When K2ClF (P4/mmm) is calculated with LDA, the hole mass (harmonic mean over directions) is 1.925 m_e, the shear modulus (Hill average) is 14.29 GPa, the Young's modulus (Hill average) is 36.61 GPa, the elastic constant C11 is 46.42 GPa and the elastic constant C12 is 27.89 GPa.
When AlIn2N3 (Cmc21) is calculated with PBEsol, the calculated smallest direct gap is 0.824 eV.
We ran RPBE on In5GaP2Sb4 (Cm) (-1% biaxial strain in the (001) plane) and found that its calculated band gap is 0.00 eV.
When 1T-PtSe2 (P-3m1) is calculated with r²SCAN+rVV10 (remark: doubtful: it relaxed to a cell whose proportions differ from the given one's by over 8%), the volume is 21.3 Å³/atom. When PtSe2 (P-3m1) is measured, the volume is 20.18 Å³/atom (diffraction).
When Sn2MgO3 (P4mm) is calculated with r²SCAN, the calculated smallest direct gap is 1.924 eV.
We ran PBE on Sn3As4 (P63/m) and found that its volume is 33.7 Å³/atom.
When LaAg2 (P6/mmm) is calculated with PBEsol, the lowest optical phonon at the zone centre (negative if imaginary) is 75.32 cm⁻¹.
We ran HSE06@PBE on Al2GaInO6 (Cm) (ε_biax = +3% in the (100) plane) and found that its calculated band gap is 4.31 eV.
We ran GW (G0W0@PBEsol) on MoWSe4 (P-6m2) and found that its calculated band gap is 1.15 eV. As measured, Mo0.5W0.5Se2 (monolayer, P63/mmc) has an optical gap of 1.57 eV (monolayer, 300 K, photoluminescence).
We ran MACE-MPA-0 (machine-learned potential) on ScInO3 (R3c) and found that its volume is 12.6 Å³/atom.
When rhombohedral AlLaO3 (R-3c) is calculated with PBE, the volume is 11.1 Å³/atom. Measurements on it find a volume of 10.85 Å³/atom (diffraction).
When a 2D slab of HfTe2 is calculated with r²SCAN, the ionization energy is 4.85 eV.
When Al2CoRh (P4/mmm) (under uniaxial strain of -0.75% in the [100] direction) is calculated with PBEsol, the density of states within about 0.2 eV of the Fermi level is 0.378 states/eV per atom and the mean Fermi velocity is 3.722 10⁵ m/s.
We ran rigid-ion Morse (force field) on ZrAl2SrO6 (P4/mmm) (under 6 GPa) and found that its volume is 9.9 Å³/atom.
We ran SevenNet-l3i5 (machine-learned potential) on HfPtTe4 (P2/m) (remark: doubtful: it includes the strain energy of another functional's geometry) and found that its energy of formation is -0.56 eV/atom.
When cubic perovskite NbKO3 is calculated with MACE-MPA-0+D3(BJ) (machine-learned potential), the volume is 13.1 Å³/atom. Experimentally, NbKO3 (P4mm) has a volume of 12.98 Å³/atom (diffraction).